| Crystal | Space group | System | expt. | Functional | Volume [Å³/atom] |
|---|---|---|---|---|---|
| BaLa2GeSe2 | P-3m1, trigonal | - | - | r2SCAN+rVV10 | 31.7 |
| bismuth scandium sulfide (BiScS3) | Pnma, orthorhombic | - | - | HSE06+D3 | 20.2 |
| chromium tin fluoride (CrSnF7) | P2_1/c, monoclinic | - | - | r²SCAN | 12.6 |
| Ag2In8As7Te3 | Cm | - | - | r²SCAN | 29.9 |
| ZnGaAsS | Pmm2, orthorhombic | - | - | r²SCAN | 21.2 |
| aluminum carbide (Al6C5) | P-3m1, trigonal | - | - | r²SCAN | 11.2 |
| AuSc15Ge8Se32 | C2/m, monoclinic | - | - | r2SCAN+rVV10 | 25.2 |
| barium gold oxide (BaAu2O4) | I4_1/a, tetragonal | - | volume = 15.14 Å³/atom (diffraction) | HSE | 15.3 |
| ordered Cs0.5Li0.5Zn6Al | P-3m1, trigonal | - | - | r2SCAN+rVV10 | 17.4 |
| MgHg2Te3 | Cc | - | - | r2SCAN+rVV10 | 34.3 |
| hafnium zirconium selenide (HfZr6Se8) | Fm-3m, cubic | - | - | r²SCAN | 21.3 |
| TiCr2 | Fd-3m | - | TiCr2 (P63/mmc): volume = 14.05 Å³/atom (diffraction) | r²SCAN | 13.2 |
| copper scandium iridium oxide (Cu15Sc7Ir8O30) | C2/m, monoclinic | - | - | HSE | 12.3 |
| MnZr(BO3)2 | R-3, rhombohedral | - | - | r2SCAN+U | 10.4 |
| K2MgNb2O4F6 | Fmm2, orthorhombic | - | - | r2SCAN+rVV10 | 12.6 |
| lanthanum nickel silicide (LaNiSi2) | Cmcm, orthorhombic | - | - | DFT-LDA | 17.1 |
| Ru8C8H | P-6m2, hexagonal | treated as non-magnetic | - | r²SCAN | 9.4 |
| Rh3InPb2 | Cmmm | - | - | GGA-PBEsol | 17.7 |
| Ag5V2O8 | P1 | - | - | r²SCAN | 15.0 |
| Al2TeSe2 | Cc | - | - | r2SCAN+rVV10 | 26.9 |
| beryllium cadmium tin arsenide (BeCdSn2As4) | I-42m, tetragonal | - | - | r2SCAN+rVV10 | 24.7 |
| scandium cobalt iridium silicide (Sc2CoIrSi2) | Pmc2_1, orthorhombic | - | - | r²SCAN | 15.3 |
| tantalum molybdenum nitride (TaMo5N9) | Cm, monoclinic | - | - | r²SCAN | 11.0 |
| yttrium aluminum carbide (Y2Al2C3) | C2/m, monoclinic | - | - | r²SCAN | 14.6 |
| VSi2O6 | P-1 | - | - | r²SCAN | 11.3 |
| CsAl6O2N5 | I-42m, tetragonal | - | - | r2SCAN+rVV10 | 12.9 |
| GaSb2 | R3m | - | - | r2SCAN+rVV10 | 29.4 |
| YVO3 | Pnma | - | volume = 11.14 Å³/atom (diffraction) | r²SCAN | 11.2 |
| CuNbS3 | Pnma | - | - | r²SCAN | 21.3 |
| Os2Ga5Si | C2/m | no spin | - | r²SCAN | 17.7 |
| α-Mg2V2O7 | P2_1/c, monoclinic | - | volume = 11.74 Å³/atom (diffraction) | r²SCAN | 11.7 |
| hafnium molybdenum carbide (HfMoC2) | R3m, rhombohedral | - | - | r²SCAN | 11.4 |